Simulation summary

When antifluorite Mg2Si ((111) in-plane biaxial strain of -2%) is calculated with TM, the volume is 20.1 Å³ per atom. In the lab, unstrained Mg2Si (Fm-3m) shows a volume of 21.34 Å³/atom (diffraction).
When NaInS2 (P3m1) is calculated with PBEsol, the density is 3.652 g/cm³, the mean distance to the nearest neighbour is 2.640 Å, the lattice constant a is 3.839 Å, the lattice constant c is 7.193 Å and the mean distance from the Na site to its 4 nearest neighbours is 2.738 Å.
When Pd2MgCu3 (P4/mmm) is calculated with PBEsol, the formation energy is -0.13 eV per atom.
When SrCaNBr (R-3m) is calculated with revTPSS, the calculated smallest direct gap is 2.117 eV.
We ran M05-2X on CdHgZn2Te4 (Amm2) and found that its calculated smallest direct gap is 3.722 eV.
When rock-salt ZnO (Fm-3m) (+1.5% uniaxial strain along [001]) is calculated with PBEsol (remark: doubtful: two programs disagree under PBEsol), the mean lattice thermal conductivity at 300 K is 8.425 W/(m K), the lattice thermal conductivity across the c axis at 300 K is 8.672 W/(m K), the lattice thermal conductivity along the c axis at 300 K is 7.932 W/(m K) and the mean lattice thermal conductivity at 300 K with a single isotope of each element is 8.531 W/(m K). Experiment gives unstrained ZnO (P63mc) a thermal conductivity of 0.6 W/(cm K) and a thermal conductivity of 54 W/(m K) (single crystal, along c, 300 K). Experiment gives unstrained ZnO (wurtzite, P63mc) a thermal conductivity of 60 W/(m K) (in the basal plane).
We ran HSE06 on Fr2Mn2BrCl5 (Amm2) (remark: not the ground state) and found that its highest zone-centre vibration of the computed cell is 265.6 cm⁻¹, its largest spin moment on one atom is 4.611 μB and its energy of mixing from FrMnCl3 and FrMnBr3 in the P63/mmc structure is 1.609 meV/atom.
When Zr3Rh2NiGa3 (P-62m) is calculated with PBEsol+DMFT, the largest lasting moment of a d shell in the paramagnet is 0.045 μB, the largest instantaneous moment of a d shell is 1.232 μB and the mass enhancement of the quasiparticles is 1.051.